Calculated properties

Calculations on Te3Se3 in R-3 with r2SCAN yield an atomic volume of 33.5 Å³/atom.
With r2SCAN+U, we obtain for TcNiO3 in R-3 an atomic volume of 10.4 Å³/atom.
Calculations on RuInGa2 in P42nm with r2SCAN+rVV10 yield a net magnetization of 0.00 μB/atom.
With r2SCAN, we obtain for TiHfBa2O6 (110) in Fm-3m a surface energy γ of 1.32 J/m^2.
Calculations on CaRb6F8 (210) in Fm-3m with r2SCAN yield a surface energy γ of 0.36 J/m^2.
With r2SCAN+rVV10, we obtain for Bi2BaOF10 in P-1 a net magnetization of 0.00 μB/atom.
Calculations on Zn2InNS2 in Imm2 with HSE06 yield a calculated band gap of 2.00 eV.
Calculations on CdSiO3 in C2/c with HSE06 yield a calculated band gap of 4.46 eV. When CdSiO3 (P21/c) is measured, the band gap is 5.1 eV (powder, 10 K, synchrotron UV-VUV luminescence excitation edge).
Calculations on cuprite (Cu2O) (temperature: 600, bands: hse06, carriers: holes, doping: 21) with strained cells' stresses (r2SCAN) yield a P-wave modulus (AMSET input) of 137 GPa.
With r2SCAN, we obtain for ScMgB4 in Pmma a compression modulus of 175 GPa.
Calculations on Hf7CeO16 in P1 with Boltzmann equation in r2SCAN yield a relative coherence contribution to the lattice thermal conductivity at room temperature (BTE, r2SCAN) of 10.89 %, a highest-to-lowest directional ratio of lattice thermal conductivity κ_l at room temperature obtained by solving the BTE with r2SCAN force constants of 1.20, a lowest directional κ_L at room temperature (r2SCAN, phonon BTE) of 5.37 W m⁻¹ K⁻¹, a mean relative phonon linewidth at room temperature (BTE, r2SCAN) of 2.06 % and an average lattice thermal conductivity at room temperature (r2SCAN) of 5.9 W m⁻¹ K⁻¹.
Calculations on HgCdTe2 in I-42d with r2SCAN yield a formation energy from the elements of -0.38 eV per atom.
Calculations on NaBa2SrTi2Ta2O12 in P-4m2 with r2SCAN yield a formation energy from the elements of -3.24 eV per atom.
With Meep, on r2SCAN with the gap of HSE06, we obtain for Cu4Si2SeS5 in P1 a wire-grid polarizer extinction ratio at 248 nm of 59.5 dB and a WGP transmission T (λ = 248 nm) of 41 %.
Calculations on Al2SiO5 in I41/amd with r2SCAN yield a r2SCAN-calculated ε_inf of 2.80.
With r2SCAN+U, we obtain for CuNaF2 in R-3m an atomic volume of 13.9 Å³/atom.
Calculations on Hg2GeSe4 in Fddd with r2SCAN+rVV10 yield a formation energy from the elements of -0.18 eV per atom.
Calculations on the (010) surface of Ge3P5 in Cm with r2SCAN yield a surface energy γ of 0.99 J/m^2.
Calculations on ZrHf2N (100) in Cmmm with r2SCAN yield a surface energy γ of 1.89 J/m^2.
With r2SCAN, we obtain for BeSc3B5 in P-62m a formation energy from the elements of -0.72 eV per atom.
With r2SCAN, we obtain for Sn4Sr in Cmcm a compression modulus of 45 GPa.
With HSE06, we obtain for monoclinic TaLaO4 a calculated lowest direct bandgap of 5.24 eV, a calculated band gap including spin-orbit coupling of 5.08 eV, a ρ_calc of 7.79 g/cm³ and an energy relative to competing phases of -54 meV/atom.
With HSE06, we obtain for NbLaO4 in C2/c a calculated lowest direct bandgap of 5.40 eV. When NbLaO4 (monoclinic fergusonite, C2/c) is measured, the band gap is 4.35 eV (powder, UV-vis diffuse reflectance).
Calculations on HfMn3Co4 in P4/mmm with r2SCAN yield a net magnetization of 1.68 μB/atom.